{"compound": "CaZnOS", "space_group": "P6_3mc", "method": "revPBE+D3", "E_f [eV/atom]": -1.92}
{"compound": "BiVO2(SeO3)2", "space_group": "P2_1/c", "method": "optB88-vdW", "E_f [eV/atom]": -1.49}
{"compound": "rock-salt KCl", "space_group": "Fm-3m", "method": "vdW-DF3-opt2", "bulk modulus B0 [GPa]": 20, "lab value": "bulk modulus = 17.4 GPa (ultrasonic)"}
{"compound": "wurtzite BeO", "space_group": "P6_3mc", "method": "revTPSS", "bulk modulus B0 [GPa]": 213, "lab value": "bulk modulus = 249 GPa (wurtzite (B4), 300 K, ultrasonic)"}
{"compound": "SrB4O7", "space_group": "Pmn2_1", "method": "PBE0", "calculated bandgap energy [eV]": 9.96, "lab value": "optical gap = 10.33 eV (orthorhombic Pmn21, optical absorption edge)"}
{"compound": "CsLaP4O12", "space_group": "P2_1", "method": "PBE", "lattice constant a [Å]": 7.322, "b [Å]": 9.428, "cell parameter along the c axis [Å]": 8.976, "∠(a, c) [deg]": 99.44}
{"compound": "YbFe2O4", "space_group": "R-3m", "method": "r²SCAN", "spin moment of ytterbium [Bohr magnetons]": 0.73, "spin moment of iron [Bohr magnetons]": 3.58, "spin moment of oxygen [Bohr magnetons]": 0.16}
{"compound": "zinc-blende GaAs", "space_group": "F-43m", "method": "AM05", "average volume per atom [Å^3/atom]": 22.8, "lab value": "volume = 22.59 Å³/atom (diffraction)"}